Formula  Space group  Case  Functional  Remark  Result  observed
Sc2InAlN4  P4/mmm  -  PET-OMAD-S (machine-learned potential)  -  B0 194 GPa  -
B1 AlSb  -  -  r2SCAN  -  V/N 23.5 Å³/atom  AlSb (F-43m): volume 28.86 Å³/atom (diffraction)
ordered CoAl0.5Ga0.5  Fm-3m  -  PET-OMat-S (machine-learned potential)  -  shear modulus (VRH average) 78.42 GPa; modulus of elasticity (Hill average) 204.4 GPa; elastic stiffness coefficient c11 226.0 GPa; elastic stiffness coefficient c12 146.6 GPa; elastic stiffness coefficient c44 123.4 GPa; ν_VRH 0.303  -
Heusler TiCo2Sn  Fm-3m  -  PBE  -  Fermi velocity averaged over the Fermi surface 3.192 10⁵ m/s; largest single-site spin moment (m_max) 1.101 μ_B  ordered moment 1.03 μB (for Co, Moment per Co)
AlB2-type TaB2  P6/mmm  -  PBE  -  unit cell dimension a 3.101 Å; unit-cell parameter c 3.326 Å; calculated density 12.14 g/cm3; ⟨dNN⟩ 2.008 Å; min. Ta–1NN distance 2.444 Å; longest Ta bond length in the first coordination shell 2.444 Å  a = 3.078 Å (hexagonal), density 12.6 g/cm³ (298 K)
rock-salt VH  -  -  MS2  doubtful: it includes the strain energy of another functional's geometry  enthalpy of formation -0.20 eV atom⁻¹  -
TiMo3N4  P2/m  -  PET-MAD-S 1.6 (machine-learned potential)  -  shear modulus (VRH average) 167.9 GPa; modulus of elasticity (Hill average) 416.2 GPa; ν_VRH 0.240; longitudinal sound speed in the polycrystalline material 7.749 km/s; transverse acoustic velocity vT in polycrystalline form 4.533 km/s; θD^el 695.7 K  -
CsI  Fm-3m  -1.5% biaxial strain in the (001) plane  HSE06  -  computed Eg 5.07 eV  unstrained CsI (Pm-3m): band gap 6.2 eV